{"formula": "RhCo", "sg": "R-3m", "xc": "PBE", "mean atomic volume [A^3/atom]": 12.8}
{"formula": "Ti2PdNiSi4", "sg": "Pm, #6", "xc": "PET-OMat-S (machine-learned potential)", "mean atomic volume [A^3/atom]": 14.3}
{"formula": "FeB-type HfSi", "sg": "Pnma", "xc": "PBEsol", "mean atomic volume [A^3/atom]": 16.7, "measured": "volume 16.97 Å³/atom (diffraction)"}
{"formula": "Zn4GeSiO8", "sg": "I-4, #82", "xc": "MACE-MPA-0+D3(BJ) (machine-learned potential)", "mean atomic volume [A^3/atom]": 12.0}
{"formula": "VSnS2Se2", "sg": "P3m1", "xc": "PBE+D3(BJ)", "mean atomic volume [A^3/atom]": 21.1}
{"formula": "Ba2SnTiO6", "sg": "P4mm, #99", "case": "P4mm starting geometry", "xc": "rSCAN", "mean atomic volume [A^3/atom]": 13.5}
{"formula": "In5Bi3", "sg": "I4/mcm", "case": "at 4 GPa", "xc": "r2SCAN", "mean atomic volume [A^3/atom]": 26.8}
{"formula": "delafossite ScCuO2", "sg": "R-3m, #166", "case": "+2.4% strain applied along the [0001] axis", "xc": "rigid-ion Morse (force field)", "mean atomic volume [A^3/atom]": 12.9, "measured": "unstrained ScCuO2 (R-3m): volume 12.75 Å³/atom (diffraction)"}
{"formula": "WMoSe2Te2", "sg": "P-6m2", "xc": "rVV10", "mean atomic volume [A^3/atom]": 23.9}
{"formula": "Pt2Mo-type VNi2", "sg": "Immm", "case": "-0.75% biaxial strain in the (010) plane", "xc": "PBEsol", "mean atomic volume [A^3/atom]": 10.9, "measured": "unstrained VNi2 (Immm): volume 11.57 Å³/atom (diffraction)"}
{"formula": "WMoRuO9", "sg": "P4mm, #99", "xc": "PBEsol", "mean atomic volume [A^3/atom]": 13.4}
{"formula": "rock-salt ScN", "sg": "Fm-3m", "case": "-1.5% biaxial strain in the (001) plane", "xc": "PBEsol", "mean atomic volume [A^3/atom]": 10.9, "measured": "unstrained ScN (Fm-3m): volume 11.46 Å³/atom (diffraction)"}
{"formula": "Li2Nb4O11", "sg": "C2/m, #12", "case": "under 6 GPa", "xc": "PBE+D3(BJ)", "mean atomic volume [A^3/atom]": 12.1}
{"formula": "ScGaAl2N4", "sg": "P-42m", "xc": "SevenNet-l3i5 (machine-learned potential)", "mean atomic volume [A^3/atom]": 11.9}
{"formula": "Be3CoO4", "sg": "I-42m, #121", "xc": "PBEsol+U", "mean atomic volume [A^3/atom]": 8.0}
{"formula": "Li2IrFeO4", "sg": "R-3m, #166", "case": "under 1.5 GPa", "xc": "PBE", "remark": "doubtful: the run may have ended in a false, metastable or unconverged electronic or spin state", "mean atomic volume [A^3/atom]": 9.3}
{"formula": "Ge3C", "sg": "P63mc, #186", "xc": "r2SCAN", "mean atomic volume [A^3/atom]": 17.2}
{"formula": "Al3As2Sb", "sg": "I-4m2", "case": "-2% biaxial strain in the (001) plane", "xc": "LDA", "mean atomic volume [A^3/atom]": 23.7}
{"formula": "Y11Fe4In9", "sg": "Cmmm, #65", "xc": "PBE", "mean atomic volume [A^3/atom]": 24.1}
{"formula": "elpasolite Na2LiAlH6", "xc": "PET-OMAD-S (machine-learned potential)", "mean atomic volume [A^3/atom]": 9.7}
{"formula": "GaAlAsSb", "sg": "R3m, #160", "xc": "PET-MAD-S 1.6+D3(BJ) (machine-learned potential)", "mean atomic volume [A^3/atom]": 25.4}
{"formula": "CoHfF6", "sg": "Fm-3m, #225", "xc": "PBEsol", "mean atomic volume [A^3/atom]": 16.1}
{"formula": "Ni4GeSi3", "sg": "Pm, #6", "xc": "PBE", "mean atomic volume [A^3/atom]": 12.6}
{"formula": "AgCu2Sb", "sg": "R-3m, #166", "case": "under 4.5 GPa", "xc": "PBEsol", "mean atomic volume [A^3/atom]": 15.5}